First-principles data

Experiment gives FeCl3 (R-3) a density of 2.898 g/cm³ (298 K). HSE06+D3 gives orthorhombic FeCl3 in Imm2 a theoretical least direct gap of 3.38 eV and a density of 2.54 g/cm³.
hybrid DFT (HSE06) gives trigonal NaSrBiO3 in P31 a theoretical least direct gap of 3.93 eV.
hybrid DFT (HSE06) predicts that monoclinic Y2HfO5 in Cm has a theoretical least direct gap of 4.73 eV, a density of 6.78 g/cm³ and an energy above competing phases of 157 meV/atom.
HSEsol gives NaCa2InS4 in Cmmm a theoretical least direct gap of 2.50 eV and a density of 3.33 g/cm³.
In experiments on LiAlSiO4 (hexagonal scalenohedral), the density is 2.64 g/cm³. hybrid DFT (HSE06) predicts that monoclinic LiAlSiO4 in Pc has a theoretical least direct gap of 7.13 eV, a density of 2.57 g/cm³ and an energy above competing phases of 28 meV/atom.
hybrid DFT (HSE06) predicts that monoclinic TlCrCl3 in C2/c has a theoretical least direct gap of 3.13 eV.
hybrid DFT (HSE06) gives hexagonal Li2CuN in P6/mmm a theoretical least direct gap of 1.08 eV.
HSEsol predicts that orthorhombic BaYCuTe3 in Cmcm has a theoretical least direct gap of 1.40 eV, a theoretical band gap with spin-orbit coupling of 0.79 eV, a density of 6.15 g/cm³ and an energy above competing phases of -41 meV/atom.
DFT-PBE gives La4Os3 in I-43d a theoretical least direct gap of 0.20 eV.
r2SCANh predicts that rhombohedral AgScS2 in R-3m has a theoretical least direct gap of 2.82 eV, a density of 4.63 g/cm³ and an energy above competing phases of 26 meV/atom.
Experiment gives IrSi3As3 (Cm) a smallest direct gap of 1.55 eV (powder, diffuse reflectance). hybrid DFT (HSE06) gives rhombohedral IrSi3As3 in R3c a theoretical least direct gap of 1.27 eV.
DFT-PBE predicts that tetragonal GeVO4 in I41md has a theoretical least direct gap of 0.29 eV.
hybrid DFT (HSE06) predicts that rhombohedral Cs3Zr2Br9 in R3m has a theoretical least direct gap of 1.58 eV.
hybrid DFT (HSE06) predicts that monoclinic RhTeI in C2/m has a theoretical least direct gap of 1.56 eV.
r2SCAN+rVV10 gives tetragonal NbOF3 in I4 a theoretical least direct gap of 4.68 eV.
hybrid DFT (HSE06) gives monoclinic NaPbBiTe3 in Cm a theoretical least direct gap of 0.81 eV.